ordered Cs0.6Na0.4Cl (Immm) | HSE06 hybrid DFT | mean atomic volume 33 A^3/atom
Sc3SiSe2 (C2/c) | r2SCAN+rVV10 | mean atomic volume 20 A^3/atom
LiThCu4 (F-43m) | r2SCAN meta-GGA | mean atomic volume 16 A^3/atom
Ni3As2 (Pm), NM calculation | r2SCAN meta-GGA | mean atomic volume 14 A^3/atom
Ti2SnO6 (P42/mnm) | r2SCAN meta-GGA | mean atomic volume 11 A^3/atom
LiCr(CO3)2 (R-3) | r2SCAN+U | mean atomic volume 9 A^3/atom
Pd3AgBi (P21/m) | DFT (PBEsol) | mean atomic volume 17 A^3/atom
hexagonal YGaO3 (P63cm) | r2SCAN+rVV10 | mean atomic volume 12 A^3/atom
open-framework Si (Si24) | r2SCAN meta-GGA | mean atomic volume 22 A^3/atom; vs observed: Si (Fd-3m): volume 20.02 Å³/atom (diffraction)
In3TeSe3 (C2/m) | r2SCAN+rVV10 | mean atomic volume 28 A^3/atom
La2In3Ge3 (Cm), NM calculation | r2SCAN meta-GGA | mean atomic volume 26 A^3/atom
Mn3FeGe2 (Amm2) | r2SCAN meta-GGA | mean atomic volume 14 A^3/atom